Computed values

crystal & space group & case & theory & remark & cell volume per atom [Å3/atom] & lab value \\
\hline
GeSi$_2$N$_4$ & Imma & -2.4% biaxial strain parallel to (001) & GFN1-xTB (tight binding) & - & 9.1 & - \\
Si2CGe & P3m1 & +0.8% biaxial strain in the (11-20) plane & GGA-PBE & - & 15.6 & - \\
bct C & I4/mmm & - & LDA & - & 5.8 & C (Fd-3m): volume = 5.67 Å³/atom (303 K, diffraction) \\
Mo-Ru compound MoRu$_3$ & P6$_3$/mmc & - & r2SCAN+D3(BJ) & - & 13.8 & - \\
Sn$_5$STe$_4$ & I4/mmm & +1% biaxial strain parallel to (001) & GGA-PBE & - & 32.1 & - \\
lead zinc selenide (Pb$_2$ZnSe$_3$) & I4/mmm & - & MACE-MPA-0 (machine-learned potential) & - & 28.5 & - \\
Lu-Pr-Sn compound LuPrSn$_6$ & P4/mmm & - & GGA-PBE & - & 26.3 & - \\
zinc-blende InSb & F-43m & +1% uniaxial strain along [110] & MACE-MPA-0 (machine-learned potential) & - & 36.3 & unstrained InSb (F-43m): volume = 34.12 Å³/atom (diffraction) \\
TiPbCSe & R3m & +0.75% biaxial strain parallel to (0001) & rev-vdW-DF2 & - & 24.8 & - \\
GeO & P4/nmm & under an applied pressure of 1.5 GPa & LDA & - & 12.7 & - \\
gallium aluminum oxide (Ga$_3$AlO$_6$) & Cm & under an applied pressure of 4 GPa & SevenNet-0+D3(BJ) (machine-learned potential) & - & 10.2 & - \\
GaAl2N3 & P63mc & - & PET-OMat-S (machine-learned potential) & - & 11.0 & - \\
Sc5AlN6 & P2/m & - & RPBE & - & 11.3 & - \\
cubic BN & - & -3% strain applied along the [111] axis & r²SCAN & - & 5.7 & unstrained BN (F-43m): volume = 5.91 Å³/atom (diffraction) \\
PbGe$_4$Se$_3$Te$_2$ & R3m & +1.2% biaxial strain parallel to (0001) & r²SCAN & - & 26.8 & - \\
manganese oxide (MnO) & I-4m2 & - & SevenNet-0 (machine-learned potential) & doubtful: it relaxed to a cell whose proportions differ from the given one's by over 8% & 14.2 & MnO (Fm-3m): volume = 10.97 Å³/atom (diffraction) \\
FeSnF4 & Cmmm & - & SevenNet-0 (machine-learned potential) & - & 15.6 & - \\
monoclinic WO3 & P21/c & - & GGA-PBE & - & 13.7 & volume = 13.24 Å³/atom (diffraction) \\
Mo$_2$S$_2$SeTe & P3m1 & -1.2% biaxial strain parallel to (0001) & PET-OMat-S+D3(BJ) (machine-learned potential) & - & 19.1 & - \\
ZrS3 & P21/m & +2% biaxial strain in the (001) plane & MACE-MPA-0+D3(BJ) (machine-learned potential) & - & 21.3 & - \\
La3Ni2B2N3 & I4/mmm & +1.2% biaxial strain in the (001) plane & r²SCAN & - & 14.2 & unstrained La3Ni2B2N3 (I4/mmm): volume = 14.38 Å³/atom (diffraction) \\
Na2TiWO6 & R3 & -0.5% uniaxial strain along [11-20] & SevenNet-l3i5 (machine-learned potential) & - & 11.6 & - \\
ferroelectric NbLiO$_3$ & - & - & PET-MAD-S 1.6 (machine-learned potential) & - & 10.5 & volume = 10.62 Å³/atom (293 K, diffraction) \\
cadmium zinc telluride (CdZn$_3$Te$_4$) & P3m1 & -2.4% biaxial strain parallel to (0001) & bond-order (force field) & - & 28.1 & - \\
indium aluminum oxide (In$_3$AlO$_6$) & R3 & - & GGA-PBE & - & 11.9 & - \\
TaNbSi & P3m1 & - & PET-OMAD-S (machine-learned potential) & - & 17.3 & - \\
scandium indium aluminum oxide (ScInAl$_2$O$_6$) & R3 & -1% biaxial strain parallel to (0001) & GGA-PBEsol & - & 9.9 & - \\
indium gallium aluminum nitride (InGa$_2$Al$_3$N$_6$) & Cm & +0.5% strain applied along the [001] axis & GGA-PBEsol & - & 11.6 & - \\
CoLi$_2$O$_2$F & P-3m1 & - & PBE+U & - & 8.2 & - \\
Cd$_3$PBi & Cmme & - & GGA-PBEsol & - & 25.8 & - \\
cubic AlLaO$_3$ & Pm-3m & +0.75% biaxial strain parallel to (001) & PET-OMAD-S (machine-learned potential) & - & 11.0 & unstrained AlLaO3 (Pm-3m): volume = 11.08 Å³/atom (diffraction) \\
Mg-Ir compound Mg$_3$Ir & P6$_3$/mmc & +1.5% biaxial strain parallel to (0001) & GGA-PBEsol & - & 18.7 & unstrained Mg3Ir (P63/mmc): volume = 18.43 Å³/atom (diffraction) \\